monoclinic C₁₂H₁₄CaN₈ (P2₁/c)
functional: HSE
theoretical electronic band gap: 5.2 eV

monoclinic Cu₃RbS₂ (C2/m)
functional: HSE
theoretical electronic band gap: 1.5 eV

cubic La₂NiMnO₆ (lanthanum nickel manganite) (Fm3̄m)
functional: r2SCAN+U
theoretical electronic band gap: 1.6 eV
expt.: La2NiMnO6 (P21/c): band gap = 1.4 eV

orthorhombic Nb₂PS₁₀ (P2₁2₁2)
functional: HSE
theoretical electronic band gap: 2.4 eV

Li3Fe2(PO4)3 (R-3)
functional: HSE
theoretical electronic band gap: 3.7 eV

Zn4FeSe5 (R3m)
functional: r²SCAN
theoretical electronic band gap: 0.7 eV

InAlN2 (Pmc21)
functional: HSE
theoretical electronic band gap: 2.5 eV
expt.: Al0.5In0.5N (alloy, wurtzite, P63mc): optical gap = 2.56 eV (film, sputtered on sapphire, degenerate n-type 10^20-10^21 cm-3, Burstein-Moss shifted)

triclinic Fe₂BaF₇ (P1̄)
functional: HSE
theoretical electronic band gap: 1.1 eV

monoclinic Pu₂Fr₂O₇ (C2/m)
functional: r2SCAN+U
theoretical electronic band gap: 1.3 eV

triclinic PaNiKS₄ (P1̄)
functional: r²SCAN
theoretical electronic band gap: 0.8 eV

Ti4InSn (C2/m)
functional: r²SCAN
theoretical electronic band gap: 0.0 eV

monoclinic Mn₂TeSe₃ (Pm)
functional: HSE
theoretical electronic band gap: 0.0 eV